{"formula": "HgSrZn", "sg": "P6₃/mmc", "xc": "DFT (r2SCAN)", "crystal density [g/cm^3]": 7.33, "E_hull (compound itself excluded from the hull) [meV per atom]": 23, "atomization energy per atom [eV/atom]": 1.67, "Fermi-level density of states [per eV per atom]": 0.60}
{"formula": "2H-TaS2", "sg": "P63/mmc", "xc": "r2SCAN, from the optical spectrum", "intraband plasma energy ħω_p [eV]": 3.11, "observed": "plasma energy = 2.98 eV (roughly, in the basal plane, from the integrated optical conductivity, on a single crystal)"}
{"formula": "Bi₅Hg₂Li₃Na₂", "sg": "P3m1", "xc": "r2SCAN+rVV10", "volume per atom [Å^3/atom]": 25.6}
{"formula": "BaO₄SrTi", "sg": "I4mm", "xc": "r2SCAN, of the electrons alone, at long wavelengths", "RI": 2.158, "Δn": 0.051}
{"formula": "In₄Rb", "sg": "I4/mmm", "xc": "DFT (r2SCAN)", "hyperbolic bandwidth [eV]": 0.00, "CIELAB chroma": 8, "L* value": 82, "a* (+ red, − green)": -4, "color coordinate b*": 7, "lowest principal plasma energy [eV]": 2.82}
{"formula": "B₄CaMg₃", "sg": "P-6m2", "xc": "DFT (PBEsol)", "net magnetization [μ_B/atom]": 0.00}
{"formula": "LiGaGe6Te2", "sg": "P3m1", "xc": "DFT (r2SCAN)", "crystal density [g/cm^3]": 5.04, "E_hull (compound itself excluded from the hull) [meV per atom]": 97, "atomization energy per atom [eV/atom]": 3.42, "Fermi-level density of states [per eV per atom]": 0.12}
{"formula": "SrBi", "sg": "P63/mmc", "case": "compare: mixture", "xc": "LDA against the same mixture", "LDA decomposition energy (compound minus competing-phase mixture) [meV per atom]": 22}